With DFT (r2SCAN), we obtain for a neutral O vacancy (site 2 of 2) in BaSrW2O8 [I-4m2] (36-atom cell) (remark: doubtful) a calculated maximum gap around the Fermi energy of 2.553 eV. Calculations on a Sn(Bi) center (site 1 of 2) in dibismuth tetroxide [Pnna] (on 1 of 16 sublattice sites) with hybrid DFT (HSE06) yield a calculated maximum gap around the Fermi energy of 1.665 eV and a calculated occupied-unoccupied gap of 0.000 eV. In the lab, undoped BiO2 (C2/c) shows an optical gap of 2.0 eV (at an unstated temperature). With GW (G0W0 from r2SCAN), we obtain for niobium oxide tribromide [P-421m] a calculated maximum gap around the Fermi energy of 3.756 eV and a calculated occupied-unoccupied gap of 3.756 eV. With DD-r2SCANH, we obtain for RbYTl2Cl6 [R3] a calculated maximum gap around the Fermi energy of 6.811 eV and a calculated occupied-unoccupied gap of 6.811 eV. With DD-RSH-CAM, we obtain for an O(i)⁰ center in Cd5ZnS2Te4 [P1] (supercell of 24 atoms) a calculated maximum gap around the Fermi energy of 1.772 eV and a calculated occupied-unoccupied gap of 1.772 eV. Calculations on Cd3Zn5Te8 [Pmm2] with DD-RSH-CAM yield a calculated maximum gap around the Fermi energy of 2.215 eV and a calculated occupied-unoccupied gap of 2.215 eV. Calculations on a Rh(Ge) center in Ge2N2O [Cm] (on 1 of 12 sublattice sites) with hybrid DFT (HSE06) yield a calculated maximum gap around the Fermi energy of 2.167 eV, a calculated occupied-unoccupied gap of 2.167 eV, a M_tot per cell of 1 Bohr magnetons and a maximum atom-resolved spin moment of 0.509 Bohr magnetons. With HISS, we obtain for 2H-molybdenum(IV) selenide a calculated maximum gap around the Fermi energy of 1.457 eV and a calculated occupied-unoccupied gap of 1.457 eV. Experiment gives MoSe2 (P63/mmc) a band gap of 1.2 eV (single crystal, optical absorption). Calculations on a neutral Sn-on-S antisite (3-fold site) in a sheet of Sn2S3 (30-atom cell) with hybrid DFT (HSE06) yield a calculated maximum gap around the Fermi energy of 0.534 eV and a calculated occupied-unoccupied gap of 0.534 eV. Calculations on a Ga(Al) center in monoclinic aluminum orthoniobate [C2/m] (16.7% Ga substitution) with AM05 yield a calculated maximum gap around the Fermi energy of 3.599 eV and a calculated occupied-unoccupied gap of 3.599 eV. With DD-PBE0, we obtain for c-boron nitride a calculated maximum gap around the Fermi energy of 6.340 eV and a calculated occupied-unoccupied gap of 6.340 eV. In the lab, it shows a band gap of 6.0 eV (cubic, uncertainty 0.5 eV, X-ray emission spectra). Calculations on beta-CsBiS2 [P21/c] with DD-PBE0 yield a calculated maximum gap around the Fermi energy of 2.542 eV and a calculated occupied-unoccupied gap of 2.542 eV. As measured, it has a band gap of 1.43 eV (β, CsSbS2 type). With hybrid DFT (HSE06), we obtain for a F(O) center (site 2 of 3) in lithium metatantalate [P-1] (on 1 of 18 sublattice sites) a calculated maximum gap around the Fermi energy of 4.216 eV, a calculated occupied-unoccupied gap of 1.452 eV, a M_tot per cell of 1 Bohr magnetons and a maximum atom-resolved spin moment of 0.212 Bohr magnetons. Measurements on undoped LiTaO3 (R3c) find a band gap of 4.53 eV (powder, diffuse reflectance). Calculations on potassium tetraiodoaurate(III) [P21/c] with hybrid DFT (HSE06) yield a calculated maximum gap around the Fermi energy of 2.023 eV and a calculated occupied-unoccupied gap of 0.952 eV. Calculations on a neutral Mg interstitial in RbMgIrCl6 [P312] (27-atom cell) with HSE06+SOC yield a calculated maximum gap around the Fermi energy of 2.494 eV and a calculated occupied-unoccupied gap of 2.494 eV. Calculations on Ga3Al3P4As2 [P-4m2] with HSE03 yield a calculated maximum gap around the Fermi energy of 1.929 eV and a calculated occupied-unoccupied gap of 1.929 eV. Calculations on chalcopyrite CuBSe2 with hybrid DFT (HSE06) yield a calculated maximum gap around the Fermi energy of 2.419 eV and a calculated occupied-unoccupied gap of 2.419 eV. Calculations on an O(F) center (site 1 of 2) in Li5HF4 [R-3m] (on 1 of 16 sublattice sites) with B1WC yield a calculated maximum gap around the Fermi energy of 5.397 eV, a M_tot per cell of 1 Bohr magnetons and a maximum atom-resolved spin moment of 0.373 Bohr magnetons. Calculations on a V(P)⁰ center (site 2 of 4) in Al2PAs [P3m1] (supercell of 64 atoms) with TPSSh (remark: doubtful) yield a calculated maximum gap around the Fermi energy of 0.512 eV, a M_tot per cell of 0.500 Bohr magnetons and a maximum atom-resolved spin moment of 0.045 Bohr magnetons. With HSE06@PBE, we obtain for K2BaMgP2O8 [P-3m1] a calculated maximum gap around the Fermi energy of 7.318 eV and a calculated occupied-unoccupied gap of 7.318 eV. With HISS, we obtain for Ga2AlN3 [P-4m2] a calculated maximum gap around the Fermi energy of 4.753 eV and a calculated occupied-unoccupied gap of 4.753 eV. In the lab, Ga2AlN3 (alloy, P63mc) shows a band gap of 4.09 eV (film, photoluminescence peak). With DFT (r2SCAN), we obtain for a Se(Pb)⁰ center (site 5 of 7) in Pb7SnSe3Te5 [P1] (supercell of 32 atoms) a calculated maximum gap around the Fermi energy of 0.388 eV and a calculated occupied-unoccupied gap of 0.388 eV. Calculations on a Cd(Cu) center (site 2 of 2) in Cu2SnCl6 [R3] (on 1 of 8 sublattice sites) with r2SCAN+rVV10 yield a calculated maximum gap around the Fermi energy of 1.688 eV and a calculated occupied-unoccupied gap of 0.157 eV. Calculations on a Sn(Ca) center in CaMnF6 [R-3] (on 1 of 4 sublattice sites) with hybrid DFT (HSE06) yield a calculated maximum gap around the Fermi energy of 3.116 eV, a calculated occupied-unoccupied gap of 0.000 eV, a M_tot per cell of 14 Bohr magnetons and a maximum atom-resolved spin moment of 3.506 Bohr magnetons. Calculations on W substituting for Pb in galena (PbS) [Fm-3m] (1 in 16) with DFT (LDA) (remark: doubtful: the moment doesn't fit the electron count, so bands are partly filled on this k-mesh) yield a calculated maximum gap around the Fermi energy of 0.673 eV and a calculated occupied-unoccupied gap of 0.000 eV. As measured, undoped PbS (NaCl type, Fm-3m) has a band gap of 0.42 eV. With r2SCAN+D3(BJ)-ATM, we obtain for SrYF5 [C2/c] a calculated maximum gap around the Fermi energy of 8.034 eV and a calculated occupied-unoccupied gap of 8.034 eV. With HISS, we obtain for Ca2ZrSnN4 [P2/m] a calculated maximum gap around the Fermi energy of 2.762 eV and a calculated occupied-unoccupied gap of 2.762 eV. With RS-DDH, we obtain for B substituting for Si in SiWO5 [C2/c] (1 in 4) (remark: doubtful: a hybrid seldom loses a moment, so this one has probably kept a false state from its start) a calculated maximum gap around the Fermi energy of 3.759 eV, a calculated occupied-unoccupied gap of 0.000 eV, a M_tot per cell of 0.000 Bohr magnetons and a maximum atom-resolved spin moment of 0.000 Bohr magnetons. With TASK, we obtain for Bi substituting for Ge (6-fold site) in Sn2Ge3STe4 [Cm] (1 in 9) a calculated maximum gap around the Fermi energy of 0.651 eV and a calculated occupied-unoccupied gap of 0.000 eV. With sX-LDA, we obtain for a B(P)⁰ center in B2NP [P-4m2] (supercell of 64 atoms) (remark: doubtful: the k-points may have missed a band edge, or a crossing of bands) a calculated maximum gap around the Fermi energy of 0.462 eV and a calculated occupied-unoccupied gap of 0.462 eV. Calculations on a Li(Zn) center (site 4 of 5) in CdZn5Te6 [Cm] (20% Li substitution) with r2SCAN+D4 yield a calculated maximum gap around the Fermi energy of 1.626 eV and a calculated occupied-unoccupied gap of 0.000 eV. Calculations on an Ir(Mg) center in magnesium metasilicate post-perovskite (on 1 of 6 sublattice sites) with r2SCAN0 yield a calculated maximum gap around the Fermi energy of 4.468 eV, a calculated occupied-unoccupied gap of 4.468 eV, a M_tot per cell of 1 Bohr magnetons and a maximum atom-resolved spin moment of 0.776 Bohr magnetons. In the lab, undoped MgSiO3 (enstatite, Pbca) shows a band gap of 8.8 eV (300 K, normal-incidence specular reflectance).